DFT results

MgSnSb₂ (I4̄2d, #122), temperature: 300 / r2SCAN+rVV10 / κ_ph ∥ c (300 K, BTE, r2SCAN) 7.96 W/(m K)
TiCuAl₄ (118) (I4/mmm, #139) / GGA-PBEsol / E_surf 1.31 J/m2
KFe₂SbO₆ (R3̄, #148) / r2SCAN+U / density 3.97 g/cm3 / decomposition energy (negative if stable) 58 meV per atom
CuFeSe2 (P-4m2) / r²SCAN / magnetic moment 0.00 μB per atom
Pd₅CuHg₃ (P6₃/mcm, #193) / r²SCAN / atomic volume 16.6 Å³/atom
K₃NaCaC₃N₆ (R3̄m, #166), temperature: 300 / Boltzmann equation in PET-MAD, on a structure that the potential relaxed and DFT didn't / coherence (tunnelling) conductivity normalised to total κ_L at 300 K (BTE, MLIP force constants) 28.81 % / proportion of heat-carrying phonon scattering due to 4-phonon interactions at 300 K (Peierls-Boltzmann equation, machine-learning force field) 17.0 % / phonon MFP at 50% of cumulative κ_L at 300 K from the Boltzmann transport equation with an MLIP 4.9 nm / κ_L along a at 300 K (MLIP, BTE) 1.53 W/(m K) / BTE-calculated LTC along the b axis at 300 K using a machine-learning force field (MLFF) 1.53 W/(m K) / κ_L along c at 300 K (MLIP-BTE) 1.43 W/(m K)
Na₄SnO₄ (P1̄, #2) / r²SCAN / shear elastic modulus 27 GPa / tensile modulus 68 GPa
LuGaO₃ (100) (P2₁/c, #14) / r²SCAN / E_vac − E_VBM 7.39 eV
scheelite-type BaWO₄ / r2SCANh / magnetic moment 0.00 μB per atom
GeSiAs₂ (Cm, #8) / r²SCAN / formation energy per atom -0.04 eV per atom
LiBiO₂ (Iba2, #45) / r²SCAN / atomic volume 15.0 Å³/atom; vs measured: LiBiO2 (Ibam): volume 14.51 Å³/atom (diffraction)
(As₂)(As₄S₄) (P4̄m2, #115), (100) facet / r2SCAN+rVV10 (remark: perhaps lowered by a distortion) / E_surf 0.09 J/m2
Mg₆Ti₃C₂O₇ (P3̄m1, #164) / r²SCAN / bulk modulus B_0 188 GPa
Ca₃PbSe₄ (I4/mmm, #139) / HSE06 / calculated band gap 1.69 eV
perovskite SrMoO₃ (Pm3̄m, #221) / r²SCAN / intermediate-to-maximum principal plasma frequency ratio 0.40 / total solar absorptance of a smooth, flat surface 46 % / visible light transmission (VLT) at 10 nm film thickness 73 % / negative of the ratio of the real to the imaginary part of the permittivity at 633 nm 1.22 / R(633 nm) 66 % / imaginary part of the interband dielectric function averaged over 800–2500 nm 7.0
Mg₄SiAs (Cmmm, #65) / r²SCAN / density 2.27 g/cm3 / decomposition energy (negative if stable) 254 meV per atom / cohesive energy per atom 2.58 eV per atom / N(E_F) 0.33 per eV per atom
CdGa₂SiN₄ (R3̄, #148) / HSE06, on the structure from r2SCAN, of the electrons alone, at long wavelengths / optical birefringence from the HSE06 hybrid functional 0.041 / n (HSE06) 1.912
Ca₂YCu₃O₆ (C2/m, #12) / r²SCAN / smallest principal plasma frequency 0.42 eV / largest principal plasma frequency 4.92 eV / plasma frequency ω_p along a 3.17 eV / ω_p,b 4.92 eV / c-axis plasma frequency 4.14 eV / Fermi velocity (RMS average) 7.27 10⁵ m/s
Hf₂Ti₂N₃ (C2/m, #12) / r²SCAN / atomic volume 12.0 Å³/atom
MgGaSiAs₃ (Cc, #9) / HSE06 / calculated band gap 1.81 eV
AcBr₂F (R3m, #160) / r2SCAN+rVV10 / κ_lat along the a axis at 300 K from the phonon Boltzmann equation in r2SCAN 4.66 W/(m K) / lattice thermal conductivity along the b axis at 300 K (BTE, r2SCAN) 4.66 W/(m K) / κ_ph ∥ c (300 K, BTE, r2SCAN) 0.79 W/(m K) / phonon mean-free-path at a normalised accumulated thermal conductivity of 0.5 at 300 K (Peierls–Boltzmann equation, r²SCAN) 25.1 nm / κ_L (avg., isotopically pure, 300 K, r2SCAN-BTE) 3.39 W/(m K) / relative weight of four-phonon processes in the scattering of heat-conducting phonons at 300 K (r2SCAN Boltzmann transport) 13.0 %
La₂MgSiO₆ (101̄4) (R3̄, #148) / GGA-PBEsol / E_vac − E_VBM 6.06 eV
KCoMn2O6 (Cmcm) / r2SCAN+U / bulk modulus B_0 71 GPa
CaBiFeTiO₆ (R3, #146) / r2SCAN+U / magnetic moment 0.00 μB per atom
Hf₂CS₂ (P3̄m1, #164) / rev-vdW-DF2 / density 8.10 g/cm3 / decomposition energy (negative if stable) 117 meV per atom / N(E_F) 0.21 per eV per atom
Mg₃TiWN₅ (Cm, #8) / r²SCAN / smallest eigenvalue of the plasma frequency tensor 0.46 eV / intermediate-to-maximum principal plasma frequency ratio 0.18 / total solar absorptance of a smooth, flat surface 66 % / visible light transmission (VLT) at 10 nm film thickness 66 % / negative of the ratio of the real to the imaginary part of the permittivity at 633 nm 0.00 / R(633 nm) 23 %
IrPt3Ag4As (Amm2) / the RPA on the rivals' mixture (on r2SCAN's orbitals) / energy above the mixture of competing phases (RPA) 132 meV per atom
AuS (C2/m), temperature: 300 / Boltzmann equation in PET-MAD, on a structure that the potential relaxed and DFT didn't / coherence (tunnelling) conductivity normalised to total κ_L at 300 K (BTE, MLIP force constants) 0.94 % / proportion of heat-carrying phonon scattering due to 4-phonon interactions at 300 K (Peierls-Boltzmann equation, machine-learning force field) 18.2 % / phonon MFP at 50% of cumulative κ_L at 300 K from the Boltzmann transport equation with an MLIP 52.7 nm / κ_L along a at 300 K (MLIP, BTE) 1.60 W/(m K) / BTE-calculated LTC along the b axis at 300 K using a machine-learning force field (MLFF) 23.44 W/(m K) / κ_L along c at 300 K (MLIP-BTE) 1.44 W/(m K)
CaCu2O4 (I41/a), temperature: 300, grain: 50 / Boltzmann equation in r2SCAN+U / directionally averaged κ_L at 300 K (BTE, r2SCAN+U) 16.61 W/(m K) / smallest principal value of the lattice thermal conductivity tensor at 300 K from the Boltzmann transport equation with r²SCAN+U 14.96 W/(m K) / κ_L,max/κ_L,min at 300 K from the r²SCAN+U phonon BTE 1.33 / average phonon linewidth-to-frequency ratio at 300 K from the Boltzmann transport equation with r2SCAN+U 0.96 % / off-diagonal share of the phonon thermal conductivity at 300 K in an r2SCAN+U BTE calculation 1.92 % / orientationally averaged lattice contribution to the thermal conductivity for a crystallite size of 50 nm at 300 K (DFT+U, r2SCAN functional) 7.8 W/(m K)
La2Cu3Al5 (P4mm) / phonons alone in r2SCAN, at 300 K / electron λ_mfp (300 K, r2SCAN) 8.6 nm
Hf₃Zr₄SiO₁₆ (P4̄2m, #111) / MPB, on r2SCAN with the gap of HSE06 / min. wavelength for anomalous dispersion (negative β_2) in a waveguide 506 nm
Mg2VO3 (C2/m) / r2SCAN+U (remark: without scattering by spins) / a-axis lattice thermal conductivity κ_lat at 300 K (r2SCAN+U, phonon BTE) 26.55 W/(m K) / lattice thermal conductivity along the b axis at 300 K (BTE, r2SCAN+U) 21.82 W/(m K) / κ_ph ∥ c (300 K, BTE, r2SCAN with Hubbard U) 26.42 W/(m K) / maximum directional κ_L at 300 K from the r2SCAN+U phonon Boltzmann transport equation 27.26 W/(m K) / κ_l,avg (300 K, isotopically pure, BTE, r²SCAN+U) 25.69 W/(m K)